Task: estimate the r2SCAN+D3(BJ) result for C6H14N2 [No. 14] ((001) plane strained biaxially by +1.5%).
Answer: electron effective mass 1.34 m₀

Q: What does TPSS give for MgTiO3 [No. 63] (lattice parameters set to MgSiO3 values)?
A: The electron effective mass is 0.92 m₀.

Task: estimate the PBEsol result for defect chalcopyrite HgGa2Se4 [No. 82] (ε_[001] = +3%, uniaxial).
Answer: electron effective mass 0.10 m₀

Q: What does r2SCAN+D3(BJ) give for C16H6Cl2N4 [No. 14] (pressure: 1.5 GPa)?
A: The electron effective mass is 1.99 m₀.

Q: What does PBEsol give for Cs4Pb4I3Cl9 [Pm] (remark: doubtful: the result may have an error that comes from the set-up or the analysis)?
A: The electron effective mass is 0.79 m₀.

Task: estimate the mBEEF result for LiAcFeH6 [No. 156].
Answer: electron effective mass 1.06 m₀

Task: estimate the r2SCAN result for LaAuSe2 [No. 58].
Answer: electron effective mass 0.40 m₀

Q: What does SG4 give for MgPb4SSe4 [No. 87] ((001) plane strained biaxially by +0.5%)?
A: The electron effective mass is 0.19 m₀.

When unstrained ZnS (F-43m) is measured, the electron mass is 0.2 m_e (infrared cyclotron resonance in pulsed fields).
Task: estimate the TPSS result for 15R-ZnS [No. 160] ((0001) plane strained biaxially by +1.5%).
Answer: electron effective mass 0.18 m₀

Q: What does rev-vdW-DF2 give for Sn2S3Se [No. 12] ((001) plane strained biaxially by +2%)?
A: The electron effective mass is 0.43 m₀.

Q: What does r2SCAN give for Ag5PO4F2 [No. 38]?
A: The electron effective mass is 0.45 m₀.

Task: estimate the r2SCAN+rVV10 result for Be2Mg3Se2Te3 [No. 160].
Answer: electron effective mass 0.25 m₀